Computed values

crystal; space group; case; lab value; theory; remark; result
RbLiHfF6; P312; -; -; GGA-PBEsol; -; "Hill shear modulus 11.89 GPa; isotropic Young's modulus in the Voigt–Reuss–Hill (VRH) scheme 31.02 GPa; elastic stiffness coefficient c11 48.10 GPa; elastic stiffness coefficient c12 21.80 GPa; elastic stiffness coefficient c13 16.53 GPa"
monoclinic O6 Si2 Ti1; C2; +3.6% axial strain along [010] at fixed cross-section; -; r²SCAN; -; calculated direct band gap 4.830 eV
ferberite (FeWO₄); -; -; -; r²SCAN; -; average Fe-site bond length (6 nearest neighbors) 2.081 Å
trigonal Bi1 P1 Rb2 Sn2; P3m1; -; -; GGA-PBEsol; -; "Hill shear modulus 11.76 GPa; isotropic Young's modulus in the Voigt–Reuss–Hill (VRH) scheme 30.43 GPa; elastic stiffness coefficient c11 39.51 GPa; elastic stiffness coefficient c12 19.96 GPa; elastic stiffness coefficient c13 16.47 GPa; elastic stiffness coefficient c33 36.78 GPa"
ilmenite-type ZnSiO₃; -; +2% biaxial strain in (101̄0), no Poisson relaxation; -; rigid-ion Morse (force field); -; "E_strain 9.383 meV per atom; mean in-plane stress σ∥ (positive = tensile) 7.637 GPa"
rhombohedral Be1 Mg3 S2 Se2; R3m; biaxially strained by -0.75% in the (101̄0) plane; -; r²SCAN; -; volume 22.0 Å³ per atom
spinel ZnGa₂O₄; -; -0.8% uniaxial deformation along [001]; -; GGA-PBEsol; -; volume 10.4 Å³ per atom
Nb2VAu2; I4/mmm; -; -; r2SCAN+SOC; -; calculated band-gap energy 0.00 eV
tetragonal Ge1 O6 Ta1 Y1; P4₂nm; -; -; mBJ; -; calculated direct band gap 4.208 eV
tetragonal Ba1 Si1 Zn3; P4/nmm; -; -; SevenNet-0 (machine-learned potential); doubtful: it relaxed to a cell whose proportions differ from the given one's by over 8%; E_f -0.25 eV/atom
wurtzite-kesterite Ag₂ZnSiS₄; -; +1.5% uniaxial deformation along [001]; -; r²SCAN; -; volume 20.9 Å³ per atom
tetragonal Fe1 Ni5 Pd2; I4/mmm; under 6 GPa; -; GGA-PBEsol; -; calculated band-gap energy 0.00 eV
cubic ordered BaMo₀.₅W₀.₅O₃; Fm3̄m; -; -; GGA-PBEsol; -; "electronic DOS in a window of about ±0.2 eV centered on the Fermi energy 0.357 states/eV per atom; spin polarisation near the Fermi level 8.67 %; largest atomic spin magnetic moment 0.468 Bohr magnetons"
Co1 I2; -; two-dimensional structure; -; GGA-PBEsol; -; total magnetic moment per atom 0.33 μB/atom
In8AlGaP6Sb4; C2; -; -; HSE; -; calculated band-gap energy 0.56 eV
monoclinic Cl4 Hf2 O1 Te3; Cm; -; -; HSE06+D3; -; "mass per unit volume 5.678 g cm⁻³; nearest-neighbor distance averaged over all atoms 2.414 Å; lattice parameter along the a axis 6.418 Å; b lattice parameter 11.99 Å; c 7.222 Å; conventional unit cell angle β 109.1 degrees"
trigonal Hf1 Nb1 Se2 Te2; P3m1; -; -; r2SCAN+rVV10; -; E_f -0.96 eV/atom
Re3Al5; Cmmm; -; -; BEEF-vdW; -; electronic DOS in a window of about ±0.4 eV centered on the Fermi energy 0.776 states/eV per atom
tetragonal CaTiO3; I4/mcm; -; volume 11.76 Å³/atom (298 K, diffraction); PET-OMAD-S (machine-learned potential); -; volume 11.0 Å³ per atom
Ca2Se3; P-1; -; -; GGA-PBEsol; -; calculated direct band gap 0.913 eV
monoclinic Bi6 S2 Se2 Te5; C2/m; -; -; rev-vdW-DF2; -; average electron effective mass 0.12 m_0
tetragonal C4 Mo1 V3; I4/mmm; -; -; GGA-PBEsol; -; bulk modulus B0 337 GPa
K2CdSnI6; R3; +2% biaxial strain in the (0001) plane, other dimensions held; -; r²SCAN; -; calculated band-gap energy 1.55 eV
Fe8Rh3Pd2Ni3; Amm2; -; -; r²SCAN; doubtful: it relaxed to a cell whose proportions differ from the given one's by over 8%; total magnetic moment per atom 1.92 μB/atom
tetragonal Au2 C1 N1 Rh2 Sr4; I4/mmm; -; -; LDA; -; calculated band-gap energy 0.00 eV
monoclinic Al2 Bi1 O5; C2/c; -; -; MACE-MPA-0 (machine-learned potential); -; volume 11.4 Å³ per atom
rhombohedral Cu1 O3 Sc1; R3̄c; -; -; WC; -; electronic DOS in a window of about ±0.2 eV centered on the Fermi energy 0.258 states/eV per atom
chalcopyrite AgGaS₂; -; -; -; GGA-PBEsol; -; mh* (harmonic average over directions) 0.330 m_0
monoclinic As2 Sc4 Se3; C2/m; -; -; HSE; -; volume 23.2 Å³ per atom
tetragonal Cu1 In4 La2 Pd3; P4̄m2; -; -; GGA-PBEsol; -; volume 22.0 Å³ per atom
V3Hf4Ga; Pmmm; -; -; rVV10; doubtful; "MAE density (easy axis if positive) -0.493 MJ/m³; M_orb for the most magnetic atomic species -0.153 Bohr magnetons; ν_VRH 0.332; polycrystalline P-wave velocity 4.028 km/s; speed of sound (shear waves, polycrystal) 2.022 km/s; elastic Debye temperature θD 255.3 K"
ilmenite-type CuVO₃; R3̄; +1.5% uniaxial deformation along [0001]; -; GGA-PBEsol; -; volume 9.8 Å³ per atom